Computed values

| Crystal | Space group | System | experiment | Method | Remark | Result |
|---|---|---|---|---|---|---|
| LuAl2Si2 | P-3m1, No. 164 | +0.8% biaxial strain in the (0001) plane | - | PET-OMat-S (machine-learned potential) | without LO-TO splitting | ω_max(Γ) 361 cm^-1 |
| Li6BiSb | P4/mmm, No. 123 | - | - | LDA | - | theoretical VBM–CBM gap 0.4 eV |
| Sc2AsTe | R-3m, No. 166 | - | - | HSE06 | - | E_f -1.5 eV per atom |
| BaSrCu3O5 | Amm2 | - | - | AM05 | - | mean atomic volume 14 Å3/atom |
| CoGe2 | C2/m | - | - | HSE06 | - | average DOS within approximately ±0.2 eV of the Fermi level 0.342 states/eV per atom |
| BaCrNiAs2 | I-4m2, No. 119 | at 8 GPa | - | PBEsol+DMFT | - | largest long-lived d-shell local moment in the paramagnetic state 1.753 Bohr magnetons; largest instantaneous d-shell magnetic moment 2.643 Bohr magnetons; m*/m_band 3.092 |
| CaPtZnAl2 | I4mm, No. 107 | - | - | SevenNet-l3i5 (machine-learned potential) | - | lowest q = 0 optical phonon frequency ν_opt (minus sign if imaginary) 80.81 cm^-1 |
| Cs2NaInCl6 (cesium sodium indium chloride) | Fm-3m, No. 225 | - | a = 10.536 Å (powder X-ray diffraction) | r2SCAN | - | length of lattice vector a 10.57 Å; mass density 3.463 g cm⁻³; average nearest-neighbor distance 2.794 Å; mean bond length at the Cl site for 2-fold coordination 2.643 Å |
| MgZnSi2Sb3P | P1 | +1.6% uniaxial strain along [001], other dimensions held | - | r2SCAN | - | lowest q = 0 optical phonon frequency ν_opt (minus sign if imaginary) 64.63 cm^-1 |
| Cs2FBr | R-3m, No. 166 | - | - | r2SCAN | - | theoretical VBM–CBM gap 5.0 eV |
| wurtzite GaP | P63mc | +1.6% uniaxial strain along [11-20] | GaP (wurtzite, P63mc): band gap 2.13 eV (nanostructure, 4 K) | DD-RSH-CAM | - | theoretical E_g (direct) 2.033 eV |
| Ag2ZnGa | Cmmm, No. 65 | - | - | HSE06 | doubtful: it relaxed to a cell whose proportions differ from the given one's by over 8% | E_f 0.0 eV per atom |
| Pd2RhAl | P4/mmm, No. 123 | - | - | r2SCAN | - | E_f -0.5 eV per atom |
| Zn3S2Te | I-4m2, No. 119 | - | - | PBEsol | without LO-TO splitting | ω_max(Γ) 303 cm^-1 |
| Cd3Zn4Se7 | R3m, No. 160 | +2% biaxial strain in the (0001) plane | - | Stillinger-Weber (force field) | without LO-TO splitting | ω_max(Γ) 315 cm^-1 |
| MgZrIrMn | F-43m | - | - | PBEsol | - | mean atomic volume 16 Å3/atom |
| ZnAlSbTe | R3m, No. 160 | +2% uniaxial strain along [1-100], other dimensions held | - | PBEsol | without LO-TO splitting | ω_max(Γ) 311 cm^-1 |
| Ti2W | I4/mmm, No. 139 | +3% biaxial strain in the (001) plane, other dimensions held | - | SevenNet-0 (machine-learned potential) | - | lowest q = 0 optical phonon frequency ν_opt (minus sign if imaginary) 80.01 cm^-1 |
| B19 TiPt | - | +1.12% shear strain between [100] and [010] | - | HSE06 | without LO-TO splitting | ω_max(Γ) 261 cm^-1 |
| Ag5Sn | R32 | on the lattice of Pd5Sn | - | HSE06 | - | theoretical VBM–CBM gap 0.0 eV |
| V5Al | Cmmm, No. 65 | on the lattice of Nb5Al | - | r2SCAN | - | average nearest-neighbor distance 2.742 Å; average distance from the V site to the atoms in its nearest-neighbour shell 2.993 Å |
| Ni7PdSi4 | I-42m, No. 121 | - | - | r2SCAN | - | lowest q = 0 optical phonon frequency ν_opt (minus sign if imaginary) 129.4 cm^-1 |
| Ga5PN3Sb | Imm2, No. 44 | - | - | optPBE-vdW | - | mean atomic volume 17 Å3/atom |
| RbLuRuH6 | F-43m, No. 216 | - | - | HSEsol+SOC | - | theoretical VBM–CBM gap 3.3 eV |
| HgPb3Sn2Te6 | C2/m, No. 12 | - | - | PET-OMAD-S (machine-learned potential) | - | G_Hill 18.26 GPa; Hill Young's modulus E_H 48.09 GPa; ν_H 0.317; longitudinal wave velocity of the polycrystalline aggregate 2.913 km/s; polycrystalline transverse sound velocity 1.509 km/s; Debye temperature Θ_D from the average sound velocity 159.2 K |
| Zn4SSeTe2 | Cm, No. 8 | - | - | HSE06 | - | shortest bond length from Te to its first coordination sphere 2.590 Å; longest Te bond length in the first coordination shell 2.663 Å |
| BeCd2ZnS4 | R3m, No. 160 | +1.2% uniaxial strain along [11-20] | - | PET-OMAD-S+D3(BJ) (machine-learned potential) | - | mean atomic volume 20 Å3/atom |
| VAlB | Cmcm, No. 63 | - | - | r2SCAN | - | mean atomic volume 11 Å3/atom |
| ordered InP0.75As0.25 | P3m1, No. 156 | +0.8% uniaxial strain along [0001] | - | r2SCAN | - | mean atomic volume 27 Å3/atom |
| R-diniobium pentoxide | - | - | Nb2O5 (U3O8 type): band gap 3.3 eV | DD-r2SCANH | - | theoretical VBM–CBM gap 4.5 eV |
| RuPb | Pm-3m | on the lattice of RuSn | - | PET-OMat-S (machine-learned potential) | without LO-TO splitting | ω_max(Γ) 170 cm^-1 |
| In2O3 (diindium trioxide) | P6_3/mmc, No. 194 | at 6 GPa | In2O3 (cubic, Ia-3) at ambient pressure: band gap 2.8 eV | HSE06 | - | theoretical VBM–CBM gap 2.4 eV |